First-principles data

WC gives fcc palladium a density of electronic states g(E) within roughly 0.2 eV on either side of the Fermi level of 2.140 states/eV per atom and an average Fermi velocity of 2.953 10⁵ m/s.

MS2 gives Sn2GeC [Pmm2] a density of electronic states g(E) within roughly 0.2 eV on either side of the Fermi level of 0.277 states/eV per atom and an average Fermi velocity of 7.845 10⁵ m/s.

PBEsol predicts that ordered InGa0.5Al0.5O3 [R3] has a volume of 10.9 Å3/atom.

optB88-vdW predicts that GeSi5 [P3m1] (+1.5% biaxial strain in the (0001) plane) has a strain-induced change in total energy of 5.793 meV atom⁻¹ and an average in-plane stress (tensile positive) of 2.877 GPa.

r²SCAN gives Ba2OTe [P3m1] (at 3 GPa) a calculated electronic band gap of 1.34 eV. As measured, Ba2OTe (P4/nmm) at ambient pressure has an optical gap of 3.0 eV (approximate value).

PBE predicts that AuAg2In [P3m1] (-1.2% biaxial strain in the (11-20) plane) has a strain along the (11-20) plane normal of 2.440 %.

HSE06 predicts that ZrCuSiAs-type LaMnAsO (at 4 GPa) has a calculated minimum direct band gap of 1.745 eV and a maximum local spin moment of 4.065 μB. In the lab, LaMnAsO (tetragonal, P4/nmm) at ambient pressure shows a band gap of 1.07 eV (ceramic, DC resistivity) and an ordered moment of 3.34 μB (powder, for Mn, 2 K, neutron diffraction).

PBE gives Al3PAs2 [I-4m2] (+3.6% uniaxial strain along [001], other dimensions held) a static εr of 11.6.

PET-OMAD-S (machine-learned potential) gives alpha-silicon nitride [P31c] (-1% biaxial strain in the (11-20) plane) a strain-induced change in total energy of 2.974 meV atom⁻¹ and an average in-plane stress (tensile positive) of -4.526 GPa.

HSE06 predicts that ordered Ge0.75Si0.25 [P3m1] has a calculated minimum direct band gap of 0.586 eV.

PBEsol gives zirconium(IV) sulfide (ZrS2) [P21/c] (-0.75% uniaxial strain along [001]) an orientationally averaged effective hole mass (harmonic average) of 0.438 m_0, a strain-induced change in total energy of 0.256 meV atom⁻¹ and a uniaxial normal stress (compression negative) of -0.461 GPa.

PBEsol gives InKH2O2 [C2] a volume of 13.8 Å3/atom.

r²SCAN gives Rb2VI6O18 [P-1] a maximum local spin moment of 0.990 μB.

PBEsol predicts that ordered Li2ZrSi0.5Ge0.5O5 [P-4m2] has a calculated minimum direct band gap of 4.668 eV.

PBE gives EuZnAlP2 [P21/m] (+0.75% uniaxial strain along [010]) a lattice parameter a of 6.581 angstrom, a b-axis length of 4.211 angstrom, a cell parameter along the c axis of 7.184 angstrom, a D_calc of 5.109 g/cm3, a mean nearest-neighbor separation of 2.528 angstrom and a minimum first-shell distance around Zn of 2.471 angstrom.

r2SCAN+rVV10 gives Co4Ni3Cu [Pmmm] a density of electronic states g(E) within roughly 0.2 eV on either side of the Fermi level of 0.685 states/eV per atom, a spin polarization around the Fermi energy of -59.90 % and a maximum local spin moment of 1.946 μB.

r²SCAN predicts that MgTaNbO6 [P-421m] (+3% biaxial strain in the (100) plane, other dimensions held) has an orientationally averaged effective hole mass (harmonic average) of 2.108 m_0.

WC gives HfSnO4 [Pnc2] (remark: doubtful: it includes the strain energy of another functional's geometry) a heat of formation of -2.61 eV per atom.

PET-OMat-S (machine-learned potential) predicts that Ca2AuAgSb4 [P-4m2] has a volume of 25.5 Å3/atom.

PBE gives Er2Co3Ga4Al5 [Cmcm] a lattice parameter a of 12.73 angstrom, a b-axis length of 7.431 angstrom and a cell parameter along the c axis of 9.228 angstrom.

vdW-DF-C09 gives antifluorite lithium telluride an orientationally averaged effective hole mass (harmonic average) of 0.485 m_0.

PBE predicts that Ca2ZrSnO6 [Amm2] (remark: doubtful) has an orientationally averaged effective hole mass (harmonic average) of 1.661 m_0.

PET-OMAD-S+D3(BJ) (machine-learned potential) predicts that GeSi5N8 [Pm] (-1% biaxial strain in the (001) plane) has a strain-induced change in total energy of 2.858 meV atom⁻¹ and an average in-plane stress (tensile positive) of -4.312 GPa.

HSE06@PBE gives antimony(V) oxide (Sb2O5) [P21/c] (at 10 GPa) a calculated electronic band gap of 2.34 eV. In experiments on Sb2O5 (phase not stated), the band gap is 3.0 eV (anodic passive film on the metal).